Simulation summary

Ba2SrTi3O9 (Pmm2, no. 25)
functional: rigid-ion Morse (force field)
remark: doubtful
Voigt–Reuss–Hill shear modulus: 89.60 GPa
E_VRH: 227.5 GPa
Hill-averaged Poisson ratio: 0.270
polycrystalline longitudinal sound velocity: 7.045 km/s
transverse sound velocity v_t of the polycrystalline aggregate: 3.957 km/s
Debye temperature (elastic): 563.8 K

AgI (F-43m, no. 216), starting from the zincblende phase
functional: DFT-LDA
theoretical min. direct gap: 1.055 eV
experiment: band gap 2.8 eV (zincblende)

CuVOTe (P4/nmm, no. 129)
functional: GGA-PBEsol
volume per atom: 15.2 Å3/atom

AlTa5C6 (P-3m1, no. 164)
functional: GGA-PBEsol
density ρ: 12.90 g cm⁻³
mean NN distance: 2.204 Å
a-axis length: 3.127 Å
lattice constant c: 15.26 Å
mean bond length between the Al site and its 6 nearest neighbours: 2.182 Å

Bi3SbSTe5 (P1), +1.5% shear strain between [010] and [100]
functional: r2SCAN+D3(BJ)
mean NN distance: 2.931 Å
distance from sulfur to the closest atom in its first coordination shell: 2.544 Å
first-shell S bond distance (max.): 2.872 Å

rock salt TiN (Fm-3m, no. 225), uniaxially strained by +1% along [001]
functional: PBE+D3(BJ)-ATM
volume per atom: 9.4 Å3/atom
experiment: unstrained TiN (Fm-3m): volume 9.51 Å³/atom (diffraction)

Hf3C2 (P63/mmc, no. 194), under 1.5 GPa
functional: r²SCAN
relative volume variation: -0.985 %

face-centered cubic Au
functional: SevenNet-0 (machine-learned potential)
Voigt–Reuss–Hill shear modulus: 7.97 GPa
E_VRH: 23.45 GPa
Hill-averaged Poisson ratio: 0.471
polycrystalline longitudinal sound velocity: 2.840 km/s
transverse sound velocity v_t of the polycrystalline aggregate: 0.665 km/s
Debye temperature (elastic): 86.06 K
experiment: shear modulus 27.5 GPa, Young's modulus 79 GPa (annealed), Poisson's ratio 0.42 (hard drawn), longitudinal speed of sound 3200 m/s, or 3.2 km/s (298 K, approximate typical value), transverse speed of sound 1200 m/s (293 K, hard drawn), Debye temperature 178 K (fcc, 298 K, calorimetric)

CsCl-type InLa (Pm-3m)
functional: PET-OMat-S (machine-learned potential)
bulk modulus: 47 GPa

WMo3S3Te5 (Pm, no. 6), under 3 GPa
functional: rev-vdW-DF2
volume per atom: 21.6 Å3/atom

NbAl (P4/mmm, no. 123)
functional: GGA-PBEsol
E_form: -0.28 eV atom⁻¹

LuPd3 (Pm-3m, no. 221)
functional: SevenNet-0 (machine-learned potential)
lowest zone-centre optic mode frequency (negative when imaginary): 84.98 cm-1

PtSSe (P3m1, no. 156), uniaxially strained by +2% along [1-100]
functional: PBE+D3(BJ)
average DOS within approximately ±0.4 eV of the Fermi level: 0.213 states/eV per atom
total energy per atom referenced to zero strain: 3.357 meV per atom
uniaxial stress σ (positive in tension): 3.025 GPa

In2Hf2O7 (C2/m)
functional: GGA-PBE
a-axis length: 6.798 Å
b: 9.231 Å
lattice constant c: 5.530 Å
density ρ: 6.792 g cm⁻³
mean NN distance: 2.001 Å
lattice angle β of the conventional cell: 100.2 deg

Hf4Co7Ge6 (Im-3m)
functional: GGA-PBE
remark: doubtful: it includes the strain energy of another functional's geometry
E_form: -0.55 eV atom⁻¹

B2 MgAg
functional: TPSS
remark: without LO-TO splitting
highest phonon wavenumber at q = 0 (without LO–TO splitting): 209 cm-1

La3InC (Pm-3m)
functional: PET-MAD-S 1.6 (machine-learned potential)
volume per atom: 28.2 Å3/atom

WSe3 (P-1)
functional: DFT-LDA
volume per atom: 22.0 Å3/atom

In2GaAlSe6 (R3)
functional: GGA-PBE
E_form: -0.51 eV atom⁻¹

GeS, ultrathin sheet, constrained to the GeSe lattice
functional: HSE
theoretical min. direct gap: 2.422 eV

NiSi2 (Fm-3m, no. 225), uniaxially strained by +2% along [111]
functional: PET-OMAD-S (machine-learned potential)
remark: without LO-TO splitting
highest phonon wavenumber at q = 0 (without LO–TO splitting): 320 cm-1

ScCuSTe (Pmm2, no. 25), uniaxially strained by -3% along [001]
functional: r²SCAN
theoretical energy gap: 0.00 eV

Sn3PbO4, ultrathin sheet, uniaxial strain of -1.6% in the sheet plane, transverse to the shortest primitive vector
functional: GGA-PBEsol
remark: doubtful
IP: 5.49 eV

ReO3-type MoO3 (Pm-3m, no. 221)
functional: GGA-PBE
Voigt–Reuss–Hill shear modulus: 111.3 GPa
E_VRH: 283.6 GPa
elastic modulus C11: 531.8 GPa
elastic modulus C12: 47.13 GPa
elastic modulus C44: 62.13 GPa
Hill-averaged Poisson ratio: 0.274